DFT results

| Crystal | Space group | System | Method | Remark | Result | measured |
|---|---|---|---|---|---|---|
| zirconium sulfide ZrS2 | P2_1/c | (001) slab, 9.3 Å thick layer | HSE06@PBE | - | ionization potential 5.9 eV | ZrS2 (P-3m1): ionisation energy = 6.9 eV (single crystal, (001) face, photoemission threshold) |
| Al2AsSb | P1 | neutral Sb on the Al site (site 2 of 6), 24-atom supercell, referenced to the pure elements | SCAN | doubtful: it includes the strain energy of another functional's geometry | formation energy 2.0 eV | - |
| PbTiCl3I3 | P3 | - | PBE+D3(BJ) | - | hole mass (harmonic mean over directions) 1.556 m_e | - |
| Ta2BP | - | slab model of the (11-20) surface, thickness ≈ 8 Å, indices referred to the ordered cell, Ga substituted for the outermost B | PBEsol | - | work function 4.8 eV | - |
| H4AsF | P6_3mc | O on the F site, 1 out of 6 | PBE | doubtful | largest spin moment on one atom 0.076 μB | - |
| GeSi2N4 | Pm | In on the Ge site (site 1 of 2), 1 out of 4 | PBE | doubtful: the moment doesn't fit the electron count, so bands are partly filled on this k-mesh | net spin moment of the cell 0.689 μB; largest spin moment on one atom 0.172 μB | - |
| intermetallic SrCaMg4 | P6_3mc | - | r2SCAN | doubtful: it includes the strain energy of another functional's geometry | energy of mixing from SrMg2 and CaMg2 in the P63/mmc structure 3.027 meV/atom | - |
| molybdenum nitride MoN2 | P6_3/mmc | Nb on the Mo site, 1 out of 8 | PBEsol | - | substitution energy -0.3 eV | - |
| pyrite-type SiAs2 | Pa-3 | Se substituting for As, 1 in 16 | r2SCAN | doubtful: it includes the strain energy of another functional's geometry | substitution energy 0.0 eV | - |
| indium scandium gallium oxide In2ScGaO6 | R3 | - | MACE-MPA-0 (machine-learned potential) | - | transverse speed of sound in a polycrystal 3.404 km/s; elastic Debye temperature 494.9 K | - |
| rhombohedral BiAlO3 | - | neutral Al on the Bi site, periodic cell with 40 atoms | PBEsol | - | mean outward shift of the defect site's first shell of neighbours -0.252 Å; largest shift of a host atom 0.434 Å | - |
| magnesium cadmium telluride MgCdTe2 | P3m1 | (11-20) slab, 4.6 Å thick layer | LDA | - | electron affinity 3.3 eV | - |
| SiSSe | P3m1 | 2D slab, layer count 2 | MACE-MPA-0+D3(BJ) (machine-learned potential) | - | cleavage energy 0.4 J/m2 | - |
| zirconium molybdenum sulfide ZrMoS4 | Pmmn | 2D slab, layer count 2 | PBE+D3(BJ) | - | cleavage energy 0.5 J/m2 | - |
| aluminum indium gallium arsenide AlIn2Ga3As6 | P31m | (10-10) slab, 12.3 Å thick layer | HSE06@PBE | - | electron affinity 3.7 eV | - |
| lanthanum niobium germanide LaNbGe3 | P6_3/mmc | - | PBEsol | - | volume 20 Å³/atom | - |